With PET-OMAD-S (machine-learned potential), we obtain for TaVN2 [P-6] (at 6 GPa) a cell volume per atom of 10.0 A^3/atom.

Calculations on ZrWS₂ [No. 25] with PET-MAD-S 1.6 (machine-learned potential) yield a cell volume per atom of 15.9 A^3/atom.

With DFT-PBE, we obtain for In₄AlP₂Sb₃ [No. 160] a cell volume per atom of 31.1 A^3/atom.

In experiments on unstrained Ag2V4O11 (C2/m), the volume is 12.13 Å³/atom (diffraction). With DFT-PBE, we obtain for epsilon-Ag2V4O11 [C2/m] (-1.5% uniaxial strain along [001]) a cell volume per atom of 12.4 A^3/atom.

When unstrained Cs6OCl4 (R-3c) is measured, the volume is 38.18 Å³/atom (diffraction). With MACE-MPA-0 (machine-learned potential), we obtain for Cs₆OCl₄ [No. 167] (-2% biaxial strain in the (0001) plane) a cell volume per atom of 39.6 A^3/atom.

With MACE-MPA-0 (machine-learned potential), we obtain for Ga₃AsBi₂ [No. 44] a cell volume per atom of 29.5 A^3/atom.

In experiments on unstrained Al (Fm-3m), the volume is 16.60 Å³/atom (diffraction). With DFT-PBEsol, we obtain for fcc aluminium (-1% uniaxial strain along [111]) a cell volume per atom of 16.1 A^3/atom.

Calculations on HfWSi [No. 156] with vdW-DF2 yield a cell volume per atom of 19.0 A^3/atom.

Calculations on Sc2TaNbO8 [P2] (-0.75% uniaxial strain along [001]) with DFT-PBE yield a cell volume per atom of 11.8 A^3/atom.

Calculations on Ba₂ZrTiO₆ [No. 123] with DFT-PBE yield a cell volume per atom of 14.2 A^3/atom.

With DFT-PBEsol, we obtain for PbCdSnTe₃ [No. 8] (+4.5% uniaxial strain along [100]) a cell volume per atom of 31.4 A^3/atom.

Experiment gives LuPt3 (Pm-3m) a volume of 16.33 Å³/atom (diffraction). Calculations on AuCu3-type LuPt₃ with rSCAN yield a cell volume per atom of 16.7 A^3/atom.

Calculations on ZrPtAs₂Cl₂ [No. 10] (at 1.5 GPa) with PBE+D3(BJ) yield a cell volume per atom of 20.5 A^3/atom.

Calculations on NbW₂MoS₈ [No. 44] (-4.5% uniaxial strain along [001]) with PBE+D3(BJ) yield a cell volume per atom of 17.1 A^3/atom.

With PET-OMat-S (machine-learned potential), we obtain for cubic dimagnesium germanide a cell volume per atom of 22.0 A^3/atom.

As measured, unstrained In (I4/mmm) has a volume of 26.14 Å³/atom (diffraction). With PBE+D3(BJ), we obtain for indium metal (In) [No. 139] (+3.6% biaxial strain in the (001) plane) a cell volume per atom of 26.7 A^3/atom.

With DFT-r2SCAN, we obtain for PtCu₄ [No. 166] (+1.5% biaxial strain in the (0001) plane) a cell volume per atom of 12.8 A^3/atom.

Calculations on Pt4GeSi3 [R3m] with DFT-PBE yield a cell volume per atom of 15.5 A^3/atom.

Calculations on Hf3SiNb2N6 [P-3m1] (+1.5% uniaxial strain along [11-20]) with TPSS yield a cell volume per atom of 11.0 A^3/atom.

As measured, Cu2ZnSnSe4 (I-42m) has a volume of 22.93 Å³/atom (diffraction). Calculations on Cu2ZnSnSe4 [I-42m] with DFT-r2SCAN yield a cell volume per atom of 23.1 A^3/atom.

Calculations on Cd₂SeTe [No. 160] with bond-order (force field) yield a cell volume per atom of 30.7 A^3/atom.

With PBE+D3(BJ), we obtain for GePtS₂Se₂ [No. 156] (+3% biaxial strain in the (0001) plane) a cell volume per atom of 20.5 A^3/atom.

With SevenNet-0 (machine-learned potential), we obtain for CaLaTi2O6 [Fm-3m] (at 4.5 GPa) a cell volume per atom of 11.8 A^3/atom.

Calculations on Si₁₁C [No. 6] (+1% biaxial strain in the (001) plane) with MACE-MPA-0 (machine-learned potential) yield a cell volume per atom of 19.0 A^3/atom.